Simulation summary

compound  space group  system  theory  calculated direct band gap [eV]  measured
GaAlO₃  No. 155  under biaxial strain of +1.5% in the (0001) plane  DFT-r2SCAN  4.571  GaAlO3 (alloy, R-3c): band gap 6.45 eV (film, XPS energy-loss onset)
Sb2O3  Pccn  +1% biaxial strain in the (010) plane  HSEsol  2.960  unstrained Sb2O3 (Pccn): band gap 3.32 eV (powder, UV-Vis diffuse reflectance)